When unstrained Ba (Im-3m) is measured, the volume is 63.44 Å³/atom (300 K, diffraction). Calculations on bcc barium metal (uniaxially strained by -1.2% along [111]) with PBEsol yield a mean atomic volume of 57.5 Å^3/atom.
Calculations on MoAg in P4/nmm with AM05 yield a DOS within ~0.2 eV of EF of 0.769 states/eV per atom and an average band velocity magnitude at EF of 4.049 10⁵ m/s.
Experiment gives InP (F-43m) a hole mass of 0.64 m_e (weighted average), a shear modulus of 34.3 GPa (isotropic average of measured elastic constants), a Young's modulus of 89 GPa, a C11 of 101.1 GPa (298 K) and a C12 of 57.6 GPa (cubic ZnS structure). Calculations on indium(III) phosphide with PBEsol yield a directionally averaged hole effective mass (harmonic mean) of 0.111 m0, a Hill shear modulus of 32.28 GPa, a VRH-averaged elastic modulus E of 83.42 GPa, a single-crystal elastic constant C11 of 94.73 GPa and a single-crystal elastic constant C12 of 53.03 GPa.
With PBE, we obtain for Cu2Al3 in P-3m1 a computed E_gap of 0.00 eV.